formula; symmetry; method; atomic volume [Å³ per atom]; experiment
Rb3Sc2AlF12; P-1; DFT (r2SCAN); 16.7; -
W3ScN6; P63/mcm; DFT (r2SCAN); 10.2; -
GaBe2Si2N5; P21; DFT (r2SCAN); 8.9; -
Ga2In3KO8; R-3m; DFT (r2SCAN); 12.3; -
W8Sb16O47S; P1; r2SCANh; 14.5; -
Hg3CaO2; C2/m; DFT (r2SCAN); 19.1; -
Mg10C9N18Cl2; P-3m1; r2SCAN+rVV10; 11.6; -
BeW4B4; Cmcm; DFT (PBEsol); 9.9; -
rock salt zirconium monocarbide; Fm-3m; DFT (r2SCAN); 13.1; volume 12.98 Å³/atom (298 K, diffraction)
In2Mg; I4/mmm; r2SCAN+rVV10; 23.5; -
CaF2 (calcium difluoride); Pnma; r2SCAN+rVV10; 12.1; CaF2 (Fm-3m): volume 13.58 Å³/atom (diffraction)
Zr6Sc4Tl2N9; P-3m1; DFT (r2SCAN); 13.5; -
Hf2N2Te; P63/mmc; hybrid DFT (HSE06); 16.2; -
MnGaAsF12; P1; r2SCAN+U+rVV10; 11.7; -
CuSbTe; I41md; DFT (r2SCAN); 28.5; -
MoTeSe; P31c; rev-vdW-DF2; 23.8; -